Sb2Te3, sheet, +4% uniaxial strain in its plane, at right angles to a shortest lattice vector, other dimensions held by HSE06@PBE → ionization potential 4.96 eV
HfWTi2O8 (space group Pmmm), +0.8% (001) biaxial strain by PBEsol → lattice constant a 3.041 Å, lattice constant b 6.654 Å, lattice constant c 6.708 Å, density 7.170 g/cm³, mean distance to the nearest neighbour 1.994 Å, shortest distance from W to its first shell of neighbours 1.970 Å
VSn2 (space group P6422) by PW91 → density of states within about 0.2 eV of the Fermi level 0.715 states/eV per atom, spin polarisation near the Fermi level 29.15 %, largest spin moment on one atom 0.528 μB
hcp Co (space group P63/mmc), at 5 GPa by MEAM (force field) (remark: without LO-TO splitting) → top optical phonon 284 cm⁻¹
Pb2SnTiO6 (space group P4/mmm), under 9 GPa pressure by GLLB-SC → calculated smallest direct gap 3.342 eV
CsAuSe (space group Cmcm) by MACE-MPA-0 (machine-learned potential) → volume 38.8 Å³ per atom [experiment: volume 35.34 Å³/atom (diffraction)]
tetragonal perovskite SrTaNO2 by PBEsol → lattice constant a 5.585 Å, lattice constant c 8.193 Å, density 8.175 g/cm³, mean distance to the nearest neighbour 2.135 Å, shortest distance from Ta to another atom 2.017 Å [experiment: a = 5.702, c = 8.054 Å (tetragonal perovskite)]
Ba2HfPbO6 (space group P4/mmm) by PBE → calculated band gap 0.15 eV